Computed values

According to HSE06, Al4 As1 P1 Sb2 (space group #8) has a V/N of 25.3 A^3/atom.

At the PBEsol level, TaTi3Sb2P2 (space group P3m1) (on the lattice of ZrTi3Sb2P2) shows a frequency of the lowest Γ-point optical mode (negative values denote imaginary frequencies) of 88.15 cm⁻¹.

According to PBEsol, Al3 As1 In1 Sb3 (space group #160) has a calculated E$_{gap}$ of 0.00 eV.

According to evGW0@PBEsol, Ca1 O4 Te1 (space group #13) has a calculated E$_{gap}$ of 4.70 eV.

At the r²SCAN+D3(BJ) level, Hg2Cd2Se2TeS (space group P1) shows a formation energy per atom of -0.45 eV per atom.

At the r²SCAN+rVV10 level, Mo1 S6 Ti1 W1 (space group #156) shows a formation energy per atom of -1.15 eV per atom.

According to MACE-MPA-0 (machine-learned potential), Cs2Ag2HfSeS3 (space group P1) has a V/N of 31.3 A^3/atom.

According to HSE06, Ge1 Sn1 (space group #156) (pressure: 3 GPa) has a density of states within about 0.2 eV of the Fermi energy of 0.068 states/eV per atom.

According to r2SCAN, MgHgZnSe3 (space group Cm) has a D$_{calc}$ of 5.608 g cm⁻³, a ⟨d$_{NN}$⟩ of 2.509 Å, a lattice parameter a of 13.88 Å, a b-axis lattice constant of 4.182 Å, a c lattice constant of 5.944 Å and a cell angle beta (conventional cell) of 115.2 °.

At the DD-RSH-CAM level, Co1 Nb1 Si1 (space group #216) (in the unit cell of VCoSi) shows a calculated E$_{gap}$ of 1.21 eV.

According to PBEsol, stannite Cu2ZnGeS4 (space group I-42m) has a frequency of the lowest Γ-point optical mode (negative values denote imaginary frequencies) of 80.18 cm⁻¹.

According to r2SCAN, Ba2 Be1 N2 (space group #139) (remark: without LO-TO splitting) has a highest phonon wavenumber at q = 0 (without LO–TO splitting) of 1199 cm⁻¹.

At the AM05 level, Ca1 Cu1 La1 Ru1 (space group #38) shows a V/N of 22.5 A^3/atom.

According to r2SCAN, Nb2 V3 Zn1 (space group #38) has a mean Nb–neighbor distance (8 nearest neighbors) of 2.716 Å.

According to r2SCAN, Be1 Cd5 Se2 Te4 (space group #156) has a harmonic average of the effective mass of holes over crystal directions of 0.307 m_0.

According to sX-LDA, Cu2 Mg1 S4 Si1 (space group #31) ((010)-plane biaxial strain: -1.2%) has a calculated minimum direct band gap of 3.087 eV. When unstrained Cu2 Mg1 S4 Si1 (Pmn21) is measured, the band gap is 3.2 eV (powder, UV/Vis/NIR diffuse reflectance).